First-principles data

At the DFT-LDA level, GeBiSb3Te7 (P3m1, No. 156) (remark: doubtful: the gap is so narrow that the bands may be crossed or inverted) shows a calculated band gap of 0.04 eV.
At the GGA-PBEsol level, a 2D form of VSeTe (uniaxial strain εxx = +1%, x ∥ shortest lattice vector) shows a calculated band gap of 0.16 eV.
At the r²SCAN level, Ba2TiSnO6 (P4/mmm, No. 123) shows a calculated band gap of 2.25 eV.
At the WC level, phenacite-type germanium nitride (+3% (0001) biaxial strain, out-of-plane dimension fixed) shows a calculated band gap of 0.94 eV.
According to GGA-PBE, Mn2SeTe (P3m1, No. 156) (remark: not the ground state) has a calculated band gap of 0.00 eV. When Mn2SeTe (alloy, P63mc) is measured, the band gap is 2.7 eV (film, UV-visible optical transmission).
At the HSE06@PBE level, SiGeC14 (Imm2, No. 44) ((100)-plane biaxial strain: +1.5%) shows a calculated band gap of 2.19 eV.
At the DFT-LDA level, Sr2HfSnO6 (I4/m, No. 87) shows a calculated band gap of 4.21 eV.
According to LAK, TaNb2P3 (Immm, No. 71) has a calculated band gap of 0.00 eV.
At the B3LYP level, BaAg2ZrTe4 (Cmm2, No. 35) ([010] axis strained by +1%, remaining dimensions unchanged) shows a calculated band gap of 2.43 eV.
According to LAK, zinc germanium nitride (P21/c, No. 14) has a calculated band gap of 2.13 eV. Experimentally, ZnGeN2 (beta-NaFeO2-type orthorhombic, Pna21) has a band gap of 3.4 eV (powder, UV-vis diffuse reflectance).
At the GGA-PBEsol level, GeSiO4 (Cmmm, No. 65) ((001)-plane biaxial strain: +3%) shows a calculated band gap of 2.71 eV.
At the GW (G0W0 from PBE) level, Li2O (Fm-3m) shows a calculated band gap of 7.29 eV. In the lab, Li2O (Fm-3m) shows a band gap of 8.0 eV.
According to GGA-PBEsol, Mn3Fe5 (Cmm2, No. 35) (under an applied pressure of 3 GPa) has a calculated band gap of 0.00 eV.
According to GGA-PBEsol, KBiTi2Se6 (P4/mmm) (on the lattice of KBiHf2Se6) has a calculated band gap of 0.00 eV.
According to HSE06@PBE, cinnabar mercury telluride has a calculated band gap of 0.70 eV. Measurements on HgTe (zincblende, F-43m) find a band gap of 0.0 eV (298 K, zero-gap, direct).
According to HSE, a 2D form of cadmium fluoride has a calculated band gap of 5.99 eV.
According to GGA-PBEsol, TiMoCo4 (F-43m, No. 216) (uniaxially strained by +1.5% along [111]) has a calculated band gap of 0.00 eV.
At the GGA-PBEsol level, sodium disulfide (Pm-3m, No. 221) shows a calculated band gap of 0.00 eV.
At the HSE level, PdPt3Se3Te (Pm, No. 6) shows a calculated band gap of 0.34 eV.
At the PBE+D3(BJ) level, tungsten disulfide (P63/mmc, No. 194) ((0001)-plane biaxial strain: +4.5%) shows a calculated band gap of 0.42 eV. Measurements on unstrained WS2 (P63/mmc) find a band gap of 1.4 eV (indirect, bulk).
According to HSE06@PBE, MgCdZn2O4 (P3m1, No. 156) (P3m1 ordering, 10% unlike pairs) has a calculated band gap of 1.76 eV.
At the AM05 level, TiNbSi4 (I4/mmm) (on the lattice of ScNbSi4) shows a calculated band gap of 0.00 eV.
At the GGA-PBE level, Y3GaN4 (P3m1) shows a calculated band gap of 0.84 eV.
According to HSE06@PBE, Mo2SSe2Te (P21/m, No. 11) ((001)-plane biaxial strain: +2.4%) has a calculated band gap of 1.02 eV.
At the WC level, PbGeP2 (R3m) (at 3 GPa) shows a calculated band gap of 0.00 eV.
At the DFT-LDA level, Sn3HfF10 (Pmmm, No. 47) (under an applied pressure of 6 GPa) shows a calculated band gap of 2.05 eV.
According to r²SCAN, SiTeBr2 (C2/m) has a calculated band gap of 0.00 eV.
According to DFT-LDA, Pd2Cu2InGa (P-6m2, No. 187) (constrained to the Ni2Cu2InGa lattice) has a calculated band gap of 0.00 eV.
According to r²SCAN, CdZnSe2 (P-4m2, No. 115) has a calculated band gap of 1.30 eV. Measurements on CdZnSe2 (alloy, F-43m) find a band gap of 2.1 eV (experimental value quoted from Adachi's 2009 compilation).
At the GGA-PBEsol level, HfSi2C2Sn (Imm2, No. 44) shows a calculated band gap of 0.00 eV.
According to HSE, a 2D form of antimony trisulfide (strained -0.5% along both in-plane axes) has a calculated band gap of 1.13 eV.
According to optB88-vdW, Ti4InAl3 (Cmmm, No. 65) has a calculated band gap of 0.00 eV.